DFT results

According to SCAN, MoTiTe₄ [P2/m] has a density of states within about 0.2 eV of the Fermi level of 0.663 states/eV per atom.
At the r²SCAN level, ordered Sc₀.₅Al₀.₅N [Cm] shows a mean electron mass of 1.02 electron masses.
At the MACE-MPA-0 (machine-learned potential) level, a freestanding sheet of AlN (remark: without LO-TO splitting) shows a top optical phonon of 805 cm⁻¹.
Measurements on unstrained Sr4PtO6 (R-3c) find a volume of 14.81 Å³/atom (diffraction). According to PBEsol, Sr4PtO6 [R-3c] (-2% uniaxial strain along [1-100]) has a volume of 14.5 Å³ per atom.
According to PET-OMat-S (machine-learned potential), PbSi₂C₃ [P3m1] (P = 6 GPa) has a lowest optical phonon at the zone centre (negative if imaginary) of 100.6 cm⁻¹.
According to PBEsol, a freestanding sheet of TaTiS₂Te₂ has a density of states within about 0.2 eV of the Fermi level of 0.590 states/eV per atom.
At the PET-OMat-S (machine-learned potential) level, CdK₄P₂ [R3̄m] shows a volume of 36.8 Å³ per atom.
According to PBEsol, GeHgSTe [P4/mmm] has an energy of formation of -0.03 eV per atom.
As measured, unstrained Zr2La2O7 (Fd-3m) has a volume of 14.26 Å³/atom (diffraction). According to PBEsol, Zr₂La₂O₇ [Fd3̄m] (uniaxial strain ∥ [110]: -3%) has a volume of 13.9 Å³ per atom.
According to HSE06@PBE, WMoTe4 [P-3m1] (-0.8% biaxial strain in the (0001) plane) has a calculated band gap of 1.07 eV.
According to PET-MAD-S 1.6 (machine-learned potential), Y₄LaN₅ [R3̄m] ((0001) in-plane biaxial strain of +2%, no out-of-plane cell relaxation) (remark: without LO-TO splitting) has a top optical phonon of 527 cm⁻¹.
At the revPBE level, cubic spinel Ge₃N₄ shows a volume of 10.4 Å³ per atom.
At the PBEsol level, Zn₂CdMgO₄ [R3m] shows a hole mass (harmonic mean over directions) of 0.528 m_e.
At the PBE+D3(BJ) level, ordered Ta₁.₅Nb₁.₅Br₈ [Cm] ((001) plane strained biaxially by +1%) shows a lattice constant a of 12.33 Å, a lattice constant b of 7.114 Å, a lattice constant c of 13.48 Å, a density of 6.197 g/cm³, a mean distance to the nearest neighbour of 2.621 Å and a shortest distance from Nb to its first shell of neighbours of 2.568 Å.
According to PBEsol, TiZrSr₂O₆ [Amm2] has a density of 5.170 g/cm³, a mean distance to the nearest neighbour of 2.062 Å, a lattice constant a of 7.940 Å, a lattice constant b of 5.730 Å, a lattice constant c of 5.793 Å and a mean distance from the Sr site to its 5 nearest neighbours of 2.699 Å.
According to MS2, AgLuNF [R3m] has a calculated smallest direct gap of 1.032 eV.
At the LDA level, Au3AgIn [P3m1] shows a bulk modulus of 129 GPa.
According to PW91, TaS₂ [P6₃mc] (remark: doubtful) has a density of states within about 0.4 eV of the Fermi level of 0.624 states/eV per atom.
Experimentally, unstrained SiC (F-43m) has a volume of 10.35 Å³/atom (diffraction). According to PET-OMat-S (machine-learned potential), 3C-SiC [F4̄3m] ((001) plane strained biaxially by +4.5%) has a volume of 11.1 Å³ per atom.
According to HSE06, InAl2As2Sb [Imm2] has a calculated band gap of 1.40 eV.
According to GFN1-xTB (tight binding), SnSi₄CGe₄ [R3m] has a volume of 21.3 Å³ per atom.
At the LDA level, Zr₂TiHfO₈ [P4̄2m] (uniaxial strain ∥ [001]: -2%) shows a volume of 10.4 Å³ per atom.
According to PBE0, AlGaAsSb [P3m1] ((0001) plane strained biaxially by -1%) (remark: doubtful: the run may have ended in a false, metastable or unconverged electronic or spin state) has a calculated smallest direct gap of 0.517 eV.
At the PBEsol level, CrMoW₃N₅ [P3m1] shows a volume of 9.7 Å³ per atom.
At the PET-OMat-S (machine-learned potential) level, ordered Ge₀.₂Si₀.₈ [R3m] shows a volume of 21.0 Å³ per atom.
At the PBE level, Ga₆SbPTe₄ [C2/m] shows a volume of 24.1 Å³ per atom.
At the PBEsol level, Nb₂Ti₂Si₃Ge [Pmm2] shows a lattice constant a of 3.568 Å, a lattice constant b of 4.529 Å, a lattice constant c of 7.512 Å, a density of 5.998 g/cm³ and a mean distance to the nearest neighbour of 2.556 Å.
According to WC, HfNbCrN3 [P3m1] (+2% uniaxial strain along [0001]) has a net moment of 0.38 μB per atom.
At the LDA level, NiSi3P4 [I-42m] (+4.5% uniaxial strain along [110]) shows a mean transverse strain of -1.200 %.
According to PET-OMAD-S (machine-learned potential), SnGeSSe [R3m] has a shear modulus (Hill average) of 25.39 GPa, a Young's modulus (Hill average) of 64.26 GPa, an elastic constant C11 of 90.48 GPa, an elastic constant C12 of 26.57 GPa, an elastic constant C13 of 33.44 GPa and an elastic constant C33 of 53.43 GPa.
As measured, ScN (Fm-3m) has a highest zone-centre phonon of 340.7 cm⁻¹ (film, spectroscopic ellipsometry). According to PBE, rock salt ScN (remark: without LO-TO splitting) has a top optical phonon of 282 cm⁻¹.
At the GFN1-xTB (tight binding) level, NiCo₂RuSi₈ [P2/m] ((100) plane strained biaxially by -1.2%) shows a volume of 14.5 Å³ per atom.